Computed values

compound  space group  system  experiment  method  ionization potential [eV]
Bi2SeTe2  -  sheet  -  DFT (PBE)  4.69
(112̄0) wurtzite InSb surface  -  9.4 Å slab  InSb (F-43m): ionisation energy 4.77 eV (photothreshold)  MS2  4.90
(010) Na₂CdCl₄ surface  Pbam, #55  17.7 Å slab  -  HSE06@PBE  8.14
AlSb  F-43m  (110) surface, 13.1 Å film  ionisation energy 5.22 eV (single crystal, (110) face, 2e+17 carriers per cm³, 300 K, p-type, photoemission threshold)  DFT (r2SCAN)  5.08
Ge2SSe  P21/m  sheet, 2 layers  Ge2SSe (alloy, Pnma): ionisation energy 5.6 eV (XPS)  HSE06@PBE  4.95
GeAs  -  2D sheet  -  WC  5.16
lautite (CuAsS)  -  (100) face, 11.3 Å slab  -  DFT (PBEsol)  4.38
(010) GeSiN₂O surface  Cc, #9  5.6 Å slab  -  DFT (PBEsol)  6.40
(101) Na₄SSe surface  P4/mmm, #123  11.5 Å slab  -  LAK  4.27
(010) Ta₂O₅ surface  Pmmn, #59  6.5 Å slab  -  DFT (PBEsol)  5.65
(010) CdHg₄ZnSe₆ surface  Cm, #8  19.2 Å slab  -  DFT (PBEsol)  5.39
In3TeSeS  Cm  sheet, 1 layer  -  r²SCAN+D4  6.09